formula	symmetry	case	method	magnetic moment [μ_B/atom]	experiment
Nb1 S3 Te1 V1	#156	-	LDA (VWN)	0.11	-
Mn3Rh6Pt3B5	P-62m	-	PBE	0.79	-
Hf1 O6 Ru1 Sr2	#87	(001)-plane biaxial strain: +2%, cell clamped out of plane	PBE	0.20	-
Cu2 Eu2 P4 Ru1	#72	-	PBE+U	0.00	-
WCrO4	P-421m	+3% biaxial strain in the (110) plane, other dimensions held	PBEsol	0.00	-
Bi1 S4 V1	#10	(100) in-plane biaxial strain of +3%	LDA	0.01	-
Cd1 Mn1 S1 Se1	#8	-	SCAN	1.25	-
Ni2MnIn	Pm-3m	-	PBE	1.03	Ni2MnIn (Fm-3m): saturation moment per atom = 1.1 μB (powder, ground-state spontaneous magnetisation)
Al3 Co2 Fe1 Ni2	#107	uniaxial strain ε = +0.8% along [100]	PBEsol	0.62	-
Co4 Mn1 Ni3	#115	uniaxial strain ε = -1% along [001]	PBE	1.48	-
Cr1 O8 Tl1 W2	#164	-	r2SCAN	0.25	-
Ba3 O7 Ru2	#139	lattice fixed to that of Sr3Ru2O7	PBE	0.30	-
rocksalt NiO	-	(110) in-plane biaxial strain of -2%	PBE	0.86	-
Cd2 Co1 Ge2 O7	#113	-	r2SCAN	0.00	-
Co1 Cu1 Mn1 Pt1	#47	-	revPBE	1.32	-
pyrolusite (MnO2)	-	(100) in-plane biaxial strain of -1%	PBEsol	0.00	-